DFT results

At the DFT-LDA level, Y$_3$CuO (space group P4/mbm, #127) shows a V/N of 19.0 Å^3/atom.
At the WC level, SrCaNb$_2$O$_6$ (space group Pmn2$_1$, #31) (uniaxial [010] strain of +1.5%) shows a N(E) within ~0.4 eV of E$_F$ of 0.300 states/eV per atom.
At the hybrid DFT (HSE06) level, scheelite LuNbO$_4$ (under biaxial strain of +2.4% in the (001) plane, other dimensions fixed) (remark: doubtful: two programs disagree under PBEsol) shows a strain energy E$_s$ of 15.79 meV per atom.
According to hybrid DFT (HSE06), CdCoAl$_4$O$_8$ (space group F-43m, #216) has a net magnetic moment μ of 0.21 Bohr magnetons per atom.
According to PET-MAD-S 1.6 (machine-learned potential), Au$_8$Ag$_3$ (space group C2/m, #12) (+3% isotropic strain within the (001) plane) has a strain energy E$_s$ of 8.811 meV per atom and a mean in-plane stress (negative in compression) of 2.669 GPa.
At the BEEF-vdW level, BeZnO2 (space group I-42d) shows a polycrystalline shear modulus in the Voigt-Reuss-Hill approximation of 83.43 GPa, an E$_{VRH}$ of 213.5 GPa, a C$_{11}$ of 250.4 GPa, a C$_{12}$ of 129.1 GPa and a C$_{13}$ of 127.6 GPa.
According to MACE-MPA-0 (machine-learned potential), Ba$_2$PtO$_2$F$_2$ (space group I4/mmm, #139) (under biaxial strain of -3.6% in the (110) plane, other dimensions fixed) has a strain energy E$_s$ of 27.91 meV per atom and a mean in-plane stress (negative in compression) of -7.666 GPa.
According to DFT (r2SCAN), Rh$_2$ZnPdBi$_8$ (space group Fmmm, #69) has a V/N of 26.1 Å^3/atom.
According to DFT (PBEsol), HfFe$_4$Al (space group F-43m, #216) (noncoplanar tetrahedral spin state) has a net magnetic moment μ of 0.00 Bohr magnetons per atom.
At the DFT (r2SCAN) level, MgSnS2 (space group P4/nmm) shows a directional harmonic mean hole mass ⟨1/m$_h$*⟩⁻¹ of 0.574 m₀ and a median energy of optical transitions of 4.013 eV.
At the hybrid DFT (HSE06) level, LiZnSeH (space group R-3m, #166) shows a calculated E$_g$ (direct) of 3.443 eV.
According to TASK, VMoAlGe3 (space group Cm) has a N(E) within ~0.4 eV of E$_F$ of 0.444 states/eV per atom.
According to PBEsol+D3(BJ), NaAlTe2 (space group P-3m1) has a bulk modulus B$_0$ of 43 GPa.
At the MACE-MPA-0 (machine-learned potential) level, TiWRu$_3$Co$_2$Ni (space group I2$_1$2$_1$2$_1$, #24) (at p = 8 GPa) shows a V/N of 12.7 Å^3/atom.
At the evGW0@PBEsol level, rhombohedral BiAlO$_3$ (+2% isotropic strain within the (10-10) plane) (remark: doubtful: the step to a band edge, which was taken from another method's bands, may not hold here) shows a calculated E$_g$ of 4.02 eV.
At the SCAN+rVV10 level, FrRbK$_2$Cl$_4$ (space group P2/m, #10) shows an E$_f$ of -2.23 eV per atom.
At the DFT (r2SCAN) level, ordered GeS$_{0.25}$Te$_{0.75}$ (space group R3m, #160) (-0.5% isotropic strain within the (0001) plane) shows a V/N of 26.4 Å^3/atom.
According to DFT (PBEsol), Bi$_2$Te$_3$O$_{10}$ (space group C2/c, #15) (-2.25% isotropic strain within the (001) plane) has a CBM effective mass of 2.42 m₀.
According to vdW-DF-cx, MoNiAg2Al6 (space group Amm2) (-3% uniaxial strain along [100], other dimensions held) has a calculated E$_g$ of 0.00 eV.
According to DFT-LDA, MgCd4SeTe4 (space group R3m) (remark: doubtful: it includes the strain energy of another functional's geometry) has an E$_f$ of -0.41 eV per atom.
According to DFT (r2SCAN), CrV2WN4 (space group P-6m2) has a N(E) within ~0.2 eV of E$_F$ of 0.553 states/eV per atom.
According to DFT (r2SCAN), Ta$_4$MoSi$_3$ (space group Cmmm, #65) (at p = 2 GPa) has a calculated E$_g$ of 0.00 eV.
According to rev-vdW-DF2, SnS (space group Imm2, #44) has a V/N of 24.6 Å^3/atom. Experiment gives SnS (Pnma) a volume of 24.31 Å³/atom (diffraction).
According to optB88-vdW, Cr2S3Se (space group P3m1) has a calculated E$_g$ of 0.17 eV.
According to hybrid DFT (HSE06), Cd5OSe4 (space group I-4m2) has a calculated E$_g$ (direct) of 1.248 eV.
At the MS-PBEl level, V5In4 (space group I4/mmm) shows a N(E) within ~0.2 eV of E$_F$ of 0.549 states/eV per atom.
At the DFT (r2SCAN) level, Ta3Mo5 (space group Imm2) (at 8 GPa) shows a N(E) within ~0.2 eV of E$_F$ of 0.458 states/eV per atom.
According to MACE-MPA-0 (machine-learned potential), AgAuIn3 (space group P2/m) has a V/N of 23.9 Å^3/atom.
At the r²SCAN+D3(BJ)-ATM level, AgAl$_2$S$_4$ (space group P-42m, #111) shows a N(E) within ~0.2 eV of E$_F$ of 0.587 states/eV per atom.
According to DFT (r2SCAN), CrCo$_3$ (space group P6$_3$/mmc, #194) has a calculated E$_g$ of 0.00 eV.
According to DFT (r2SCAN), Sc$_4$CoRu$_3$C$_8$ (space group I-42m, #121) (at p = 1.5 GPa) has a N(E) within ~0.4 eV of E$_F$ of 0.418 states/eV per atom.
At the r²SCAN+D3(BJ) level, C$_4$H$_3$N$_3$ (space group Pc, #7) (at p = 1.5 GPa) (remark: without LO-TO splitting) shows a highest-frequency Γ mode without LO–TO splitting of 3279 cm^-1.